First-principles data

Er$_{2}$Ni$_{2}$In in P4/mbm, No. 127 by r2SCAN meta-GGA -> V/N 19 Å^3/atom
Cl6O7 in C2 by r2SCAN+D4 -> V/N 20 Å^3/atom
NdSmO$_{3}$ in Cmc2$_{1}$, No. 36 by r2SCAN meta-GGA -> V/N 15 Å^3/atom
RbLi₂As in Pmmn by r2SCAN+rVV10 -> V/N 25 Å^3/atom
Fe$_{3}$TiO$_{6}$ in P1, No. 1 by r2SCAN+U -> V/N 10 Å^3/atom
Pa$_{2}$Sc$_{2}$ZrPt$_{5}$ in Cmcm, No. 63 by r2SCAN meta-GGA -> V/N 20 Å^3/atom
RbCrF$_{3}$ in I4/mcm, No. 140 by DFT (PBE) -> V/N 16 Å^3/atom
TiTaTc in P4mm, No. 99 by r2SCAN meta-GGA -> V/N 16 Å^3/atom
CdCoMnSe$_{4}$ in Imma, No. 74 by r2SCAN meta-GGA -> V/N 22 Å^3/atom
LiCoPdF$_{6}$ in P-31c, No. 163 by DFT (PBE) -> V/N 11 Å^3/atom
AgAl$_{4}$BS$_{8}$ in F-43m, No. 216 by r2SCAN meta-GGA -> V/N 17 Å^3/atom
Ca$_{2}$Fe$_{3}$O$_{8}$ in C2, No. 5 by r2SCAN meta-GGA -> V/N 12 Å^3/atom
Sr(OH)$_{2}$·2H$_{2}$O in Cm, No. 8 by r2SCAN+rVV10 -> V/N 10 Å^3/atom
LaPd2Bi2 in P4/nmm by r2SCAN meta-GGA -> V/N 25 Å^3/atom
MgMn$_{3}$Fe$_{8}$O$_{16}$ in P-4m2, No. 115 by r2SCAN+U -> V/N 11 Å^3/atom
palmierite-type Sr$_{3}$V$_{2}$O$_{8}$ by DFT (PBE) -> V/N 14 Å^3/atom; vs observed: volume 14.10 Å³/atom (diffraction)